DFT results

According to PBE+D3(BJ), a neutral Taᵢ center in TaWS₄ (Cm, no. 8) (36-site supercell) has a largest host-atom relaxation distance of 0.181 angstrom.

At the DFT (PBEsol) level, lanthanum zirconate pyrochlore shows an a of 10.74 angstrom. When it is measured, a = 10.819 Å (powder XRD).

According to DFT (PBEsol), CdZn₃O₄ (Pm, no. 6) has an a of 5.354 angstrom, a b of 3.291 angstrom, a unit-cell parameter c of 5.786 angstrom, a ρ of 6.068 g/cc, an average nearest-neighbor distance of 1.986 angstrom and an average distance from Cd to its 4 nearest neighbors of 2.162 angstrom.

At the HSE06@PBE level, a (112̄0) slab of wurtzite aluminum arsenide (P6₃mc, no. 186) (film thickness 10.0 Å) shows a valence band maximum below the vacuum level of 5.9 eV. Experimentally, AlAs (F-43m) has an ionisation energy of 6 eV.

According to PET-OMAD-S+D3(BJ) (machine-learned potential), wurtzite cadmium sulphide (P6₃mc, no. 186) has a mean atomic volume of 24 A^3/atom. When it is measured, the volume is 25.12 Å³/atom (diffraction).

According to DFT-LDA, an isolated sheet of GeSb₂Se₂Te₂ (R3m, no. 160) (number of layers: 2) (remark: doubtful) has a valence band maximum below the vacuum level of 4.8 eV.

At the r2SCAN meta-GGA level, a (100) slab of LuNi₂B₂C (lutetium nickel borocarbide) (I4/mmm, no. 139) (film thickness 5.1 Å) shows an electronic density of states near the Fermi level (within about 0.2 eV) of 0.491 states/eV per atom.

According to rSCAN, Al₂AsSb (R3m, no. 160) has a calculated largest gap near E_F of 1.009 eV and a calculated ε(lowest unoccupied) − ε(highest occupied) of 1.009 eV.

According to SCAN, a Bi_Sn center (next to 4 Sn) in SiSn (P3m1, no. 156) (1 of 12 replaced) has an electronic density of states near the Fermi level (within about 0.4 eV) of 0.217 states/eV per atom.

According to DFT (PBEsol), CaPd5 (P6/mmm) (under +1.6% of biaxial strain in the (0001) plane) has an electronic density of states near the Fermi level (within about 0.4 eV) of 0.836 states/eV per atom.

According to DFT (PBE), HfTiC2 (R-3m) has an electronic density of states near the Fermi level (within about 0.2 eV) of 0.144 states/eV per atom.

According to PET-OMat-S+D3(BJ) (machine-learned potential), BiSbSe3 (R3m) has a Voigt–Reuss–Hill shear modulus of 19.35 GPa, a Young's modulus (Voigt–Reuss–Hill average) of 49.83 GPa, a c11 of 76.82 GPa, a c12 of 24.76 GPa, a c13 of 26.49 GPa and a c33 of 49.67 GPa.